{"compound": "Au2PbPSb", "space_group": "Amm2", "system": "+1.5% biaxial strain in the (001) plane", "method": "GGA-PBE", "cell volume per atom [Å3/atom]": 27.2}
{"compound": "TlTi5Se8", "space_group": "C2/m", "system": "at 1 GPa", "observed": "TlTi5Se8 (C2/m) at ambient pressure: volume = 21.22 Å³/atom (diffraction)", "method": "PET-MAD-S 1.6 (machine-learned potential)", "cell volume per atom [Å3/atom]": 21.3}
{"compound": "Ga4PAs3", "space_group": "I-42m", "method": "MACE-MPA-0 (machine-learned potential)", "cell volume per atom [Å3/atom]": 22.9}
{"compound": "silica", "space_group": "P2_12_12_1", "system": "(100)-plane biaxial strain: +0.75%", "observed": "unstrained SiO2 (P212121): volume = 15.57 Å³/atom (diffraction)", "method": "PET-OMAD-S (machine-learned potential)", "cell volume per atom [Å3/atom]": 15.2}
{"compound": "Ta4WC5", "space_group": "I4/m", "system": "uniaxial [001] strain of +4.5%", "method": "GGA-PBE", "cell volume per atom [Å3/atom]": 11.4}
{"compound": "AuPb4", "space_group": "Fd-3m", "method": "SevenNet-l3i5 (machine-learned potential)", "cell volume per atom [Å3/atom]": 33.3}
{"compound": "Sn7Si", "space_group": "P-43m", "method": "r2SCAN+rVV10", "cell volume per atom [Å3/atom]": 32.8}
{"compound": "B2 CoFe", "space_group": "Pm-3m", "observed": "volume = 11.66 Å³/atom (diffraction)", "method": "GGA-PBEsol", "cell volume per atom [Å3/atom]": 11.1}
{"compound": "KLiTa2O6", "space_group": "C2", "system": "(010)-plane biaxial strain: -1%", "method": "SevenNet-0 (machine-learned potential)", "cell volume per atom [Å3/atom]": 14.0}
{"compound": "AlB5N6", "space_group": "P3m1", "system": "uniaxial [1-100] strain of -1%", "method": "GFN1-xTB (tight binding)", "cell volume per atom [Å3/atom]": 6.7}
{"compound": "A15 V3As", "space_group": "Pm-3n", "method": "DFT-LDA", "cell volume per atom [Å3/atom]": 12.4}
{"compound": "AlSb", "space_group": "F-43m", "system": "-2.4% biaxial strain in the (001) plane", "observed": "unstrained AlSb (F-43m): volume = 28.86 Å³/atom (diffraction)", "method": "PET-MAD-S 1.6+D3(BJ) (machine-learned potential)", "cell volume per atom [Å3/atom]": 28.4}
{"compound": "RuNi2Si6", "space_group": "I4/mmm", "method": "GGA-PBEsol", "cell volume per atom [Å3/atom]": 13.6}
{"compound": "La3CoSnO8", "space_group": "Cmcm", "method": "PBE+U", "cell volume per atom [Å3/atom]": 15.2}
{"compound": "Cs2PbSnCl6", "space_group": "P4/m", "system": "uniaxial [110] strain of -2%", "method": "GGA-PBE", "cell volume per atom [Å3/atom]": 35.8}
{"compound": "bct silicon", "space_group": "I4/mmm", "observed": "Si (Fd-3m): volume = 20.02 Å³/atom (diffraction)", "method": "GFN1-xTB (tight binding)", "cell volume per atom [Å3/atom]": 23.1}
{"compound": "barium iron tantalate", "space_group": "P4/mmm", "system": "under 9 GPa pressure", "method": "MACE-MPA-0 (machine-learned potential)", "cell volume per atom [Å3/atom]": 13.2}
{"compound": "Ge5Si3", "space_group": "Cm", "system": "-2% uniaxial strain along [010]", "method": "SevenNet-0 (machine-learned potential)", "cell volume per atom [Å3/atom]": 22.2}
{"compound": "ZrW3N4", "space_group": "C2/m", "method": "GGA-PBEsol", "cell volume per atom [Å3/atom]": 10.5}
{"compound": "α-diplatinum silicide", "observed": "volume = 15.49 Å³/atom (diffraction)", "method": "GGA-PBE", "cell volume per atom [Å3/atom]": 15.9}
{"compound": "gamma-Nb4N3", "space_group": "I4/mmm", "system": "(001)-plane biaxial strain: +1%", "method": "MACE-MPA-0 (machine-learned potential)", "cell volume per atom [Å3/atom]": 12.2}
{"compound": "BaAu4Sb2", "space_group": "R-3m", "method": "MACE-MPA-0 (machine-learned potential)", "cell volume per atom [Å3/atom]": 25.7}
{"compound": "gamma-TiCu", "space_group": "P4/nmm", "observed": "volume = 14.22 Å³/atom (diffraction)", "method": "SevenNet-l3i5 (machine-learned potential)", "cell volume per atom [Å3/atom]": 14.4}
{"compound": "ZrSe", "space_group": "P6_3/mmc", "method": "DFT-LDA", "cell volume per atom [Å3/atom]": 18.9}
{"compound": "Li2TaAsO6", "space_group": "R3", "method": "MACE-MPA-0 (machine-learned potential)", "cell volume per atom [Å3/atom]": 10.0}
{"compound": "Li2CdSiS4", "space_group": "I-4", "system": "uniaxial [001] strain of -2%", "method": "GGA-PBE", "cell volume per atom [Å3/atom]": 21.2}
{"compound": "AuGa2", "space_group": "Fm-3m", "observed": "volume = 18.57 Å³/atom (diffraction)", "method": "GGA-PBE", "cell volume per atom [Å3/atom]": 19.9}
{"compound": "CaSn", "space_group": "Cmcm", "system": "uniaxial [001] strain of -1%", "method": "GGA-PBE", "cell volume per atom [Å3/atom]": 30.5}
{"compound": "L10 AuCu", "space_group": "P4/mmm", "observed": "volume = 14.39 Å³/atom (diffraction)", "method": "GGA-PBEsol", "cell volume per atom [Å3/atom]": 14.4}
{"compound": "Pb2SnSe2Te", "space_group": "I4/mmm", "method": "GGA-PBE", "cell volume per atom [Å3/atom]": 31.4}
{"compound": "CuPt-ordered InGaAs2", "system": "(0001)-plane biaxial strain: -1%", "method": "PET-OMAD-S (machine-learned potential)", "cell volume per atom [Å3/atom]": 25.1}
{"compound": "SrAl2TiO6", "space_group": "Imm2", "system": "(010)-plane biaxial strain: -2%", "method": "rigid-ion Morse (force field)", "cell volume per atom [Å3/atom]": 10.2}